Computed values

DFT (LDA) gives zinc-blende GaP in F-43m (remark: without LO-TO splitting) a highest Γ-point phonon frequency of 365 cm^-1. As measured, it has a highest zone-centre phonon of 365 cm⁻¹ (zincblende, quoted experimental phonon frequency).

DFT-PBEsol gives Al3InN4 in Cm (+1.5% uniaxial strain along [010]) a volume of 12 Å^3/atom.

RPBE+U gives delafossite CuTaN₂ (-0.8% biaxial strain in the (10-10) plane) (remark: doubtful) a conduction-band effective mass of 0.42 m₀.

DFT-PBE gives Cd3In in Pm-3m a volume of 24 Å^3/atom.